crystal; symmetry; case; method; remark; maximum zone-center phonon frequency (no LO-TO splitting) [cm⁻¹]; measured
AsSeCl; P3m1; -; PBEsol+D3; without LO-TO splitting; 281; -
tetragonal RbGaF4; P4/mmm, No. 123; -; PBEsol; without LO-TO splitting; 595; -
tetragonal TaPt8; I4/mmm, No. 139; -; PET-OMat-S (machine-learned potential); without LO-TO splitting; 171; -
trigonal Bi2GeSb2Te7; P-3m1, No. 164; -; r2SCAN+rVV10; without LO-TO splitting; 171; -
Rb2NaLiSe2; P-4m2; -; PBEsol; without LO-TO splitting; 283; -
trigonal ZrCo2P2; P-3m1, No. 164; +3% uniaxial strain along [11-20]; MACE-MPA-0 (machine-learned potential); without LO-TO splitting; 372; -
tetragonal HfAlC2; P4/mmm, No. 123; +2.4% uniaxial strain along [001]; WC; without LO-TO splitting; 601; -
tetragonal Cs2TaOF5; I4mm, No. 107; -; PBEsol; without LO-TO splitting; 860; -
stannite-type Cu2CdSiTe4; -; +3% biaxial strain in the (110) plane; PBEsol; without LO-TO splitting; 332; -
trigonal In3NAs2; P3m1, No. 156; -1% biaxial strain in the (10-10) plane; r²SCAN; without LO-TO splitting; 502; -
2H-SiC; -; +3.6% shear strain between [11-20] and [1-100]; GFN1-xTB (tight binding); without LO-TO splitting; 713; unstrained SiC (3C (zinc blende), F-43m): highest zone-centre phonon = 797.5 cm⁻¹ (292 K, FTIR reflectance)
Hf3In; Pm-3n; at 6 GPa; HSE06; without LO-TO splitting; 228; -